LAK run on antifluorite Mg2Sn finished: average volume per atom = 26.5 Å3/atom [measured: volume = 25.80 Å³/atom (diffraction)]
r2SCAN run on cubic BaZrO3 [Pm-3m] finished: ν_VRH = 0.244, speed of sound (longitudinal, polycrystalline) = 6.945 km/s, transverse acoustic velocity v_T in polycrystalline form = 4.041 km/s, θ_D from the mean sound velocity = 542.6 K [measured: Poisson's ratio = 0.31, Debye temperature = 544 K (from elastic constants, ultrasonic pulse echo)]
WC run on CoNi3Si8 [Cmmm, orthorhombic] finished: average volume per atom = 12.9 Å3/atom
PET-MAD-S 1.6 (machine-learned potential) run on MgGeN2 [P3m1, trigonal] finished: enthalpy of formation = -0.54 eV atom⁻¹